{"formula": "K2HSBr", "sg": "P21/m", "case": "neutral Ne interstitial, 40-atom cell", "xc": "DD-RSH-CAM", "computed widest gap near the Fermi level [eV]": 6.566, "computed gap between filled and empty levels [eV]": 6.566}
{"formula": "AgLa₅S₈", "sg": "No. 82", "xc": "r2SCAN", "computed widest gap near the Fermi level [eV]": 1.855, "computed gap between filled and empty levels [eV]": 1.855}
{"formula": "JBW zeolite O₂Si", "observed": "O2Si (quartz, P3121): band gap 9.0 eV (approximate)", "xc": "RS-DDH", "computed widest gap near the Fermi level [eV]": 10.22, "computed gap between filled and empty levels [eV]": 10.22}
{"formula": "wurtzite InP", "observed": "InP (P63mc): band gap 1.42 eV (nanostructure, 300 K, photoluminescence)", "xc": "HSE06", "computed widest gap near the Fermi level [eV]": 1.515, "computed gap between filled and empty levels [eV]": 1.515}
{"formula": "CdPb₂Se₃", "sg": "No. 164", "case": "neutral Cd interstitial, supercell of 24 atoms", "xc": "r2SCAN+rVV10", "computed widest gap near the Fermi level [eV]": 0.208, "computed gap between filled and empty levels [eV]": 0.208}
{"formula": "K2AuAgO4", "sg": "Pm", "case": "Hg substituting for Ag, 1 in 4", "xc": "HSE06", "computed widest gap near the Fermi level [eV]": 1.765, "computed gap between filled and empty levels [eV]": 1.765, "net spin moment of the cell [μB]": 1, "largest spin moment on one atom [μB]": 0.251}
{"formula": "CsHgLiTe₂", "sg": "No. 119", "xc": "HSE06", "computed widest gap near the Fermi level [eV]": 1.477, "computed gap between filled and empty levels [eV]": 1.477}
{"formula": "Al₂Se₄Zn", "sg": "No. 141", "case": "substitutional Te impurity at the Se site, substituted fraction x = 1/32", "observed": "undoped Al2Se4Zn (I-4): band gap 3.5 eV (single crystal, 298 K)", "xc": "r2SCAN", "computed widest gap near the Fermi level [eV]": 1.892, "computed gap between filled and empty levels [eV]": 1.892}
{"formula": "Ca₄GeSe₅", "sg": "No. 79", "case": "substitutional Li impurity at the Ge site, substituted fraction x = 1/4", "xc": "r2SCAN", "computed widest gap near the Fermi level [eV]": 2.324, "computed gap between filled and empty levels [eV]": 0.000}
{"formula": "Cu₂Rb₂STe", "sg": "No. 38", "case": "substitutional N impurity at the S site, substituted fraction x = 1/6", "xc": "SOGGA", "remark": "doubtful", "computed widest gap near the Fermi level [eV]": 0.843}
{"formula": "orthorhombic KNbO₃", "xc": "LC-ωPBE", "computed widest gap near the Fermi level [eV]": 8.734, "computed gap between filled and empty levels [eV]": 8.734}
{"formula": "Cd₅Hg₂S₈Zn", "sg": "No. 1", "case": "neutral Cd interstitial, supercell of 32 atoms", "xc": "HISS", "computed widest gap near the Fermi level [eV]": 1.265, "computed gap between filled and empty levels [eV]": 1.265}
{"formula": "BaIn₂O₄", "sg": "No. 11", "observed": "BaIn2O4 (monoclinic, P21/c): band gap 2.8 eV (powder, diffuse reflectance)", "xc": "HSE06", "computed widest gap near the Fermi level [eV]": 3.705, "computed gap between filled and empty levels [eV]": 3.705}
{"formula": "pseudo-hollandite Cr₅S₈Tl", "case": "neutral Cr vacancy defect (site 3 of 3), supercell of 28 atoms", "xc": "HSE06", "remark": "not the ground state; doubtful", "computed widest gap near the Fermi level [eV]": 0.659, "largest spin moment on one atom [μB]": 2.951}
{"formula": "AgInS2", "sg": "R3m", "observed": "AgInS2 (chalcopyrite, I-42d): band gap 1.87 eV (direct)", "xc": "HSE06", "computed widest gap near the Fermi level [eV]": 1.509, "computed gap between filled and empty levels [eV]": 1.509}
{"formula": "GeO₄Ti", "sg": "No. 109", "xc": "LMBJ", "computed widest gap near the Fermi level [eV]": 3.099, "computed gap between filled and empty levels [eV]": 3.099}
{"formula": "Ag₃Cu₃P₂S₈", "sg": "No. 1", "observed": "Ag1.5Cu1.5PS4 (alloy, Pmn21): band gap 2.37 eV (diffuse reflectance)", "xc": "DD-r2SCANH", "computed widest gap near the Fermi level [eV]": 2.424, "computed gap between filled and empty levels [eV]": 2.424}
{"formula": "GaInO₄Zn", "sg": "No. 160", "case": "substitutional H impurity at the Ga site, substituted fraction x = 1/4", "observed": "undoped GaInO4Zn (R-3m): band gap 3.27 eV (powder, optical gap)", "xc": "PBE0-1/3", "computed widest gap near the Fermi level [eV]": 2.165, "net spin moment of the cell [μB]": 2, "largest spin moment on one atom [μB]": 0.488}
{"formula": "ordered ZnS₀.₅Se₀.₅", "sg": "No. 8", "case": "neutral Se vacancy defect (site 2 of 4), supercell of 32 atoms", "xc": "PBEsol", "remark": "doubtful: it relaxed to a cell whose proportions differ from the given one's by over 8%", "computed widest gap near the Fermi level [eV]": 1.628, "computed gap between filled and empty levels [eV]": 1.628}
{"formula": "MgS₃Zn₂", "sg": "No. 157", "case": "substitutional Br impurity at the S site (next to 4 Zn), substituted fraction x = 1/18", "xc": "HSE06", "computed widest gap near the Fermi level [eV]": 3.516, "computed gap between filled and empty levels [eV]": 0.000}
{"formula": "Ba₄Nb₂O₉", "sg": "No. 176", "case": "substitutional Ta impurity at the Nb site, substituted fraction x = 1/4", "xc": "GW (G0W0@HSE06)", "computed widest gap near the Fermi level [eV]": 5.899, "computed gap between filled and empty levels [eV]": 5.899}
{"formula": "CdS", "sg": "Pmmn", "case": "As substituting for S (site 1 of 2), 1 in 12", "observed": "undoped CdS (wurtzite, P63mc): band gap 2.45 eV (direct)", "xc": "r2SCAN+rVV10", "remark": "doubtful: the moment doesn't fit the electron count, so bands are partly filled on this k-mesh", "computed widest gap near the Fermi level [eV]": 0.918, "computed gap between filled and empty levels [eV]": 0.000}
{"formula": "CdS₂TeZn₂", "sg": "No. 44", "case": "substitutional Cu impurity at the Zn site, 10% Cu doping", "xc": "HSE06", "computed widest gap near the Fermi level [eV]": 1.294, "computed gap between filled and empty levels [eV]": 0.000}
{"formula": "ordered CdSe₀.₅Te₀.₅", "sg": "No. 8", "xc": "mBEEF", "computed widest gap near the Fermi level [eV]": 1.021, "computed gap between filled and empty levels [eV]": 1.021}
{"formula": "scheelite-type O₄ScV", "case": "substitutional Pb impurity at the vanadium site, 25% Pb doping", "observed": "undoped O4ScV (I41/amd): optical gap 3.49 eV (77 K, lowest band of the luminescence excitation spectrum)", "xc": "LDA", "computed widest gap near the Fermi level [eV]": 2.222, "computed gap between filled and empty levels [eV]": 0.000}
{"formula": "wolframite-type GaO₄Ta", "case": "substitutional Se impurity at the O site (next to 1 Ga and 2 Ta), substituted fraction x = 1/16", "observed": "undoped GaO4Ta (P2/c): band gap 4.61 eV (powder, diffuse reflectance)", "xc": "MN15-L", "computed widest gap near the Fermi level [eV]": 2.530, "computed gap between filled and empty levels [eV]": 2.530}
{"formula": "Pb5SnS3Se3", "sg": "P3m1", "xc": "r2SCAN", "computed widest gap near the Fermi level [eV]": 0.473, "computed gap between filled and empty levels [eV]": 0.473}
{"formula": "ZnSnPAs", "sg": "I212121", "xc": "r2SCAN", "computed widest gap near the Fermi level [eV]": 0.761, "computed gap between filled and empty levels [eV]": 0.761}
{"formula": "Sr4CaS5", "sg": "I4/mmm", "case": "neutral H interstitial, 30-atom cell", "xc": "HSE06", "remark": "doubtful", "computed widest gap near the Fermi level [eV]": 1.450}
{"formula": "BaBr₆Ca₂", "sg": "No. 162", "case": "neutral Ba-on-Ca antisite defect, supercell of 27 atoms", "xc": "DD-RSH-CAM", "computed widest gap near the Fermi level [eV]": 7.706, "computed gap between filled and empty levels [eV]": 7.706}
{"formula": "ordered Cd₀.₄Zn₀.₆O", "sg": "No. 166", "case": "substitutional Hg impurity at the Cd site, substituted fraction x = 1/8", "observed": "Cd0.4Zn0.6O (alloy, wurtzite, P63mc): optical gap 2.95 eV (direct, electrodeposited polycrystalline film, optical transmission)", "xc": "HSE06", "computed widest gap near the Fermi level [eV]": 1.297, "computed gap between filled and empty levels [eV]": 1.297}
{"formula": "ordered InSe₀.₅S₀.₅", "sg": "No. 156", "case": "neutral Se vacancy defect (site 1 of 3), supercell of 36 atoms", "xc": "GW (G0W0@r2SCAN)", "computed widest gap near the Fermi level [eV]": 1.467, "computed gap between filled and empty levels [eV]": 1.467}